Calculated properties

With Stillinger-Weber (force field), we obtain for Zn4SSe3 (space group Amm2) (-0.5% uniaxial strain along [010]) a volume of 22 Å³/atom.
Calculations on InAl2Ga2Sb5 (space group P1, no. 1) with HSE06 yield a density ρ of 5.039 g/cm³, an avg. NN distance r_NN of 2.677 angstrom, a lattice constant a of 7.631 angstrom, a cell parameter along the b axis of 7.630 angstrom and a unit-cell parameter c of 11.66 angstrom.
Calculations on SrLiSn (space group P-6m2, no. 187) with LDA yield a volume of 26 Å³/atom.
Calculations on Nb2AuC (space group P63/mmc, no. 194) (+3% equibiaxial strain in (11-20)) with vdW-DF2 yield an electronic density of states near the Fermi level (within about 0.2 eV) of 0.569 states/eV per atom.
With HSE06, we obtain for AlB2 (space group P6/mmm, no. 191) (ε_[1-100] = -1%, uniaxial) a volume of 8 Å³/atom.
Calculations on Mg2V3O8 (space group C2/m, no. 12) (+3% equibiaxial strain in (001)) with HSE06 yield a total magnetic moment per atom of 0.1 μB per atom.
With v2-sregTM, we obtain for BaLaTi2O6 (space group P4/mmm, no. 123) (pressurized to 15 GPa) a calculated VBM–CBM gap of 0.0 eV.
Calculations on Ag2InBi3 (space group Amm2, no. 38) with MGGAC yield an electronic density of states near the Fermi level (within about 0.2 eV) of 0.398 states/eV per atom.
Calculations on As4Te3S3 (space group Cm, no. 8) with LDA yield a calculated VBM–CBM gap of 0.7 eV.
With rev-vdW-DF2, we obtain for ScBN2 (space group C2/m) (-1% uniaxial strain along [100]) an electronic density of states near the Fermi level (within about 0.2 eV) of 0.090 states/eV per atom.
Calculations on Na2MgSiS4 (space group I-42m, no. 121) with r²SCAN yield a harmonic average of the effective mass of holes over crystal directions of 1.023 m₀.
Calculations on Sr2IrCu (space group R3m, no. 160) with PET-OMat-S (machine-learned potential) yield a volume of 31 Å³/atom.
Calculations on Ca3As2 (space group P63/mmc, no. 194) with GGA-PBEsol yield a m_e* of 0.22 m₀.
With r²SCAN, we obtain for Mg3ZnGe2Si2O12 (space group P1, no. 1) a lattice constant a of 5.077 angstrom, a cell parameter along the b axis of 6.517 angstrom, a unit-cell parameter c of 6.538 angstrom, a density ρ of 4.181 g/cm³ and an avg. NN distance r_NN of 1.747 angstrom.
With HSE06, we obtain for Ga7P2As4Sb (space group R3m, no. 160) a calculated VBM–CBM gap of 0.5 eV.
Calculations on C3H6Cl6Si3 (space group P-1, no. 2) (pressurized to 0.5 GPa) with DD-RSH-CAM yield a calculated smallest direct gap of 8.760 eV.
With rVV10, we obtain for C2H6Se2 (space group P212121, no. 19) a volume of 12 Å³/atom.
Calculations on La4PtO8 (space group Cmmm, no. 65) (pressurized to 3 GPa) with r2SCAN+D3(BJ)-ATM (remark: doubtful) yield a harmonic average of the effective mass of holes over crystal directions of 8.346 m₀.
Calculations on rocksalt InN (space group Fm-3m, no. 225) (-0.8% equibiaxial strain in (001)) with SevenNet-l3i5 (machine-learned potential) yield a volume of 13 Å³/atom. When unstrained InN (P63mc) is measured, the volume is 15.39 Å³/atom (diffraction).
With SevenNet-l3i5 (machine-learned potential), we obtain for MgNiSn2O6 (space group R3, no. 146) a bulk modulus K of 146 GPa.
Calculations on chalcopyrite-type CuPN2 (+1.2% equibiaxial strain in (001)) with HSE06 yield a relative change in the (001) interplanar spacing of -1.233 %.
Calculations on YIrGe2 (space group Cmcm) (at 3 GPa) with HSE06 yield a volume of 19 Å³/atom.
With rMGGAC, we obtain for Cs3Ag3As2 (space group R-3m, no. 166) a m_e* of 0.43 m₀.
With GGA-PBEsol, we obtain for Pu (space group P21/m, no. 11) (remark: doubtful) a lattice constant a of 5.852 angstrom, a cell parameter along the b axis of 4.429 angstrom, a unit-cell parameter c of 10.70 angstrom, a density ρ of 23.93 g/cm³, an avg. NN distance r_NN of 2.413 angstrom and a conventional unit cell angle β of 102.2 deg. Experimentally, Pu (alpha, P21/m) has a density of 19.8 g/cm³ (298 K).